DFT results

Compound, Symmetry, Case, Theory, Remark, Result, experimental value
W2MoCrN4, Cm, -, SevenNet-l3i5 (machine-learned potential), -, energy of formation -0.29 eV/atom, -
trigonal Te(0001) surface, No. 152, 4.0 Å film, LAK, doubtful: it includes the strain energy of another functional's geometry, surface energy 0.48 J/m2, -
Sn₄Si₄C₅Ge₃, No. 6, "substitutional B on the C site (B_C) (next to 2 Si and 2 Sn), 1 in 10", LDA, doubtful: it includes the strain energy of another functional's geometry, substitution energy -1.26 eV, -
WSeS, No. 187, "substitutional Te on the S site (Te_S), 1 in 8", PBE+D3(BJ), -, substitution energy 1.35 eV, -
full-Heusler MnNi₂Al, -, "substitutional Cr on the Mn site (Cr_Mn), 12.5% Cr", PBEsol, -, lattice constant a 5.713 Å; mean distance from the doped site to its 8 nearest neighbours 2.482 Å; change in volume per atom 0.075 %, -
AgCu₄Al₅(010) surface, No. 8, 4.1 Å film, r2SCAN, doubtful, density of states within about 0.2 eV of the Fermi level 0.364 states/eV per atom, -
Ge₅Si₃, No. 8, -, SCAN, -, theoretical widest gap near the Fermi level 0.204 eV; theoretical gap between filled and empty levels 0.204 eV, -
Na₄Li₂MnCl₈, No. 139, "neutral Na vacancy defect (v_Na), 30-atom cell, from the pure elements", PBE, -, defect formation energy 3.17 eV, -
ScAlN2, P4/mmm, "(110) surface, 8.6 Å film", LDA, doubtful: it includes the strain energy of another functional's geometry, surface energy 1.33 J/m2, -
HgMg₄S₅, No. 8, "substitutional P on the S site (P_S) (site 2 of 5), 1 in 15", r2SCAN, "doubtful: the moment doesn't fit the electron count, so bands are partly filled on this k-mesh", theoretical widest gap near the Fermi level 1.633 eV; theoretical gap between filled and empty levels 0.000 eV, -
LaPt₂GeSi(100) surface, No. 129, 4.4 Å film, PW91, -, theoretical band gap 0.00 eV, -
Al₂B₃N₅, No. 160, "substitutional Pb on the Al site (Pb_Al) (site 2 of 2), 1 in 8", r2SCAN, -, net spin moment of the cell 1.002 μB; largest spin moment on one atom 0.283 μB, -
wurtzite GaP(101̄0) surface, No. 186, 10.1 Å film, PBE, -, surface energy 0.64 J/m2, "GaP (F-43m): surface energy = 1.5 J/m² (single crystal, (110) face, indentation bend fracture)"
VSnSe4, C2/m, "sheet, 2 layers", PBE+D3(BJ), -, density of states within about 0.2 eV of the Fermi level 0.483 states/eV per atom; largest spin moment on one atom 0.904 μB, -
LaTaO4, C2/m, "(110) surface, 7.7 Å film", PBEsol, -, mean distance to the nearest neighbour 1.975 Å; distance between the film's outermost nuclei 6.698 Å; shortest distance between two atoms 1.846 Å, -
NaLiTa₂O₆, No. 146, -, MACE-MPA-0 (machine-learned potential), -, shear modulus (Hill average) 70.68 GPa; Young's modulus (Hill average) 172.7 GPa; elastic constant C11 200.6 GPa; elastic constant C12 40.98 GPa; elastic constant C13 60.74 GPa; elastic constant C33 206.3 GPa, -
GeHf₂O₆, No. 21, "substitutional N on the O site (N_O) (next to 2 Hf), 4.17% N", PBE, -, lattice constant a 6.045 Å; lattice constant b 10.11 Å; lattice constant c 6.573 Å; mean distance from the doped site to its 2 nearest neighbours 2.033 Å; change in volume per atom 0.630 %, -
ZrCuSiAs, No. 129, -, PBE, -, lattice constant a 3.674 Å; lattice constant c 9.687 Å, "a = 3.674, c = 9.571 Å (ZrCuSiAs type)"
CuPt-ordered GaAlAs₂(112̄0) surface, -, 8.1 Å film, PBE+D3, doubtful: it includes the strain energy of another functional's geometry, surface energy 0.81 J/m2, -
GaS, No. 166, "2D sheet, 4 layers", SevenNet-l3i5+D3(BJ) (machine-learned potential), -, cleavage energy 0.31 J/m2, -
WMoSe₂Te₂, No. 156, "substitutional Bi on the Se site (Bi_Se) (site 1 of 4), 1 in 16", RPBE, doubtful: it includes the strain energy of another functional's geometry, substitution energy 2.18 eV, -
WTiO₄(010) surface, No. 65, 3.5 Å film, PBE, -, surface energy 0.98 J/m2, -
LaAl2Ge2, P-3m1, "(11-20) surface, 6.5 Å film", LDA, -, density of states within about 0.2 eV of the Fermi level 0.331 states/eV per atom, -
Sb₆SSe₄Te₄, No. 8, -, rVV10, -, volume 30.6 Å³/atom, -
FeCoB, Ima2, "(010) surface, 5.0 Å film", PET-OMat-S (machine-learned potential), -, surface energy 3.19 J/m2, -
Cu₂TlSe₂(101) surface, No. 139, 7.3 Å film, PBEsol, -, surface energy 0.38 J/m2, -
HfZrN2, P4/mmm, "W substituting for Hf, 1 in 8", PBE, -, density of states within about 0.4 eV of the Fermi level 0.311 states/eV per atom, -
BaSi₂(112̄0) surface, No. 191, 6.1 Å film, PBEsol, -, mean distance to the nearest neighbour 2.741 Å; distance between the film's outermost nuclei 4.770 Å; shortest distance between two atoms 2.390 Å, -
ReO3, R-3m, -, LDA, doubtful, lattice constant a 5.305 Å; lattice constant c 6.492 Å; mean distance to the nearest neighbour 1.875 Å; mean distance from Re to its 6 nearest neighbours 1.875 Å, -
corundum-type Ti₂O₃, -, -, PBEsol, -, volume 10.2 Å³/atom, volume = 10.53 Å³/atom (diffraction)
MoN, No. 194, "substitutional Bi on the Mo site (Bi_Mo) (site 1 of 2), 1 in 16", r2SCAN+SOC, doubtful: it includes the strain energy of another functional's geometry, substitution energy 6.88 eV, -
Sn₃GeO₈, No. 47, "neutral Sn vacancy defect (v_Sn) (site 1 of 3), 24-atom cell", PBEsol, -, theoretical widest gap near the Fermi level 1.078 eV; theoretical gap between filled and empty levels 0.000 eV, -